Simulation summary

Task: estimate the r²SCAN+rVV10 result for SnAsPS (space group Pmn2₁, orthorhombic).
Answer: calculated band gap 0.64 eV

Q: What does r2SCAN give for NbFe4Al5 (space group C2/m)?
A: The formation energy is -0.21 eV/atom.

Task: estimate the PBE result for perovskite sodium nickel fluoride.
Answer: net magnetic moment 0.00 μB/atom
Measurements on NaNiF3 (phase not stated) find a saturation moment per atom of 0.0118 μB (in a saturating field, 77 K, weak ferromagnetic moment of canted antiferromagnet).

Task: estimate the HSE06 result for BiSiTe₃ (space group R3̄, rhombohedral).
Answer: calculated band gap 1.29 eV
In the lab, it shows a band gap of 0.25 eV (infrared absorption edge).

Task: estimate the r²SCAN+U result for LiVPO₄F₂ (space group P1̄, triclinic) (element: Li).
Answer: energy above rivals once emptied of Li 46 meV per atom

Q: What does r2SCAN give for Cu₄Pd₃ (space group R3̄m, rhombohedral)?
A: The net magnetic moment is 0.00 μB/atom.

Q: What does HSE06 give for CdIn2Se4 (space group P-42m)?
A: The calculated band gap is 1.82 eV.
Experimentally, it has a band gap of 1.55 eV (photocurrent spectral response in a photoelectrochemical cell).

Q: What does HSE06 give for scheelite-type calcium tungstate?
A: The volume is 13.2 Å³/atom.
In experiments on it, the volume is 13.03 Å³/atom (diffraction).

Q: What does r2SCAN give for CuNaSe (space group P6₃mc, hexagonal)?
A: The calculated band gap is 0.25 eV.

Task: estimate the r²SCAN+rVV10 result for NeVOF₂ (space group P4mm, tetragonal).
Answer: density 3.69 g/cm³ and cohesive energy 4.31 eV/atom

Task: estimate the r2SCAN result for Ir2BeGa (space group Fm-3m) (no spin).
Answer: density 15.48 g/cm³, cohesive energy 5.75 eV/atom and states at Fermi level 0.19 per eV per atom

Q: What does r2SCAN give for CrLi₃H₆ (space group R3̄, rhombohedral)?
A: The volume is 8.7 Å³/atom.

Task: estimate the PBE result for AlRhCoFe (space group F4̄3m, cubic).
Answer: formation energy -0.45 eV/atom

Task: estimate the HSE06 result for Cu₂RbI₃ (space group Cmcm, orthorhombic).
Answer: calculated least direct gap 3.60 eV

Q: What does HSE06 give for beta-manganese sulfide?
A: The largest atomic moment is 4.30 μB, the magnetisation is 0.00 T and the lead of parallel spins over the best other order is -120 meV per magnetic atom.
Experimentally, MnS (F-43m) has an ordered moment of 5 μB (β, for Mn, 4.7 K).

Task: estimate the spin-polarised G0W0@HSE06 result for manganese monofluoride (space group R3̄m, rhombohedral) (start: HSE06).
Answer: margin from the conduction edge up to the lowest empty d level by G0W0 from HSE06 0.85 eV